| Compound | Symmetry | System | Method | Average volume per atom [A^3/atom] | experiment |
|---|---|---|---|---|---|
| ε-FeSi-type NiSi | - | (001) in-plane biaxial strain of +1.6% | PET-MAD-S 1.6 (machine-learned potential) | 11.2 | unstrained NiSi (Pnma): volume = 12.10 Å³/atom (diffraction) |
| double perovskite MgPb<sub>2</sub>TeO<sub>6</sub> | Fm-3m | - | DFT-PBE | 13.2 | volume = 12.79 Å³/atom (diffraction) |
| beta-InSe | - | (0001) in-plane biaxial strain of +0.8% | PBE+D3(BJ) | 29.8 | - |
| ordered Ga<sub>0.4</sub>Al<sub>0.6</sub>Sb | Cm | (001) in-plane biaxial strain of -4.5% | DFT-PBE | 28.5 | - |
| rock-salt GeC | - | - | r2SCAN+D3(BJ) | 10.1 | - |
| ordered Ge<sub>0.375</sub>Si<sub>0.625</sub> | Cm | pressurized to 8 GPa | DFT (LDA) | 19.1 | - |
| CrB-type ScSi | Cmcm | - | DFT-r2SCAN | 18.1 | - |
| PbZnS2 | P63mc | - | r2SCAN+rVV10 | 23.7 | - |
| TaNbCN | Pmm2 | - | PET-OMat-S (machine-learned potential) | 11.3 | - |
| ZrGeO<sub>4</sub> | Cmmm | - | DFT-PBEsol | 11.1 | ZrGeO4 (I41/a): volume = 10.41 Å³/atom (diffraction) |
| MgCr<sub>3</sub>O<sub>6</sub> | Cmmm | - | PBE+U | 10.8 | - |
| ordered Hf<sub>0.25</sub>Ti<sub>0.75</sub>Si | Pmmm | - | PET-MAD-S 1.6 (machine-learned potential) | 15.2 | - |
| rhombohedral Sb | - | (0001) in-plane biaxial strain of -1.5% | DFT-PBE | 32.2 | unstrained Sb (R-3m): volume = 30.14 Å³/atom (diffraction) |
| YLuSi<sub>2</sub>O<sub>7</sub> | C2 | +1% strain applied along the [001] axis | MACE-MPA-0+D3(BJ) (machine-learned potential) | 12.9 | - |
| SnGe<sub>2</sub>SiO<sub>8</sub> | Imm2 | - | DFT-r2SCAN | 9.6 | - |
| ordered Sn<sub>0.5</sub>Ge<sub>0.5</sub> | Pm | - | DFT-PBE | 30.5 | - |